Co₂NiSi₆ (space group I4/mmm, tetragonal), ε_biax = +1.6% in the (110) plane; LAK; density of states within about 0.2 eV of the Fermi energy: 0.236 states/eV per atom
FeO₃Y (space group P6₃/mmc, hexagonal), spin-restricted; TPSS; density of states within about 0.2 eV of the Fermi energy: 1.244 states/eV per atom
2H-Ag, ε_biax = -0.75% in the (11-20) plane; r²SCAN+D3(BJ); density of states within about 0.2 eV of the Fermi energy: 0.275 states/eV per atom; average electron speed at the Fermi level: 13.74 10⁵ m/s
FeLaO₃ (space group R-3c, rhombohedral), input structure in space group R-3c; PBE+rVV10L; density of states within about 0.2 eV of the Fermi energy: 0.536 states/eV per atom; spin polarization near the Fermi level: -63.11 %; largest single-site spin moment (m_max): 2.628 μB; vs experiment: FeLaO3 (Pnma): ordered moment = 4.65 μB (for Fe, 43 K, neutron powder diffraction)
CeLaTe₆, atomically thin sheet, +1% equibiaxial in-plane strain; PBEsol (remark: doubtful); density of states within about 0.2 eV of the Fermi energy: 0.738 states/eV per atom; spin polarization near the Fermi level: 62.82 %
CoFe₃Pd₂ (space group P3m1, trigonal); MS2; density of states within about 0.2 eV of the Fermi energy: 0.888 states/eV per atom; spin polarization near the Fermi level: -61.95 %; largest single-site spin moment (m_max): 2.898 μB
Co₂Cu₂Ni₃ (space group R3m, rhombohedral), ε_biax = -3% in the (0001) plane; AM05; density of states within about 0.2 eV of the Fermi energy: 0.979 states/eV per atom; spin polarization near the Fermi level: -62.63 %; largest single-site spin moment (m_max): 1.678 μB
S₃SeTaW (space group P3m1, trigonal), ε_biax = +2% in the (0001) plane; rSCAN; density of states within about 0.2 eV of the Fermi energy: 0.403 states/eV per atom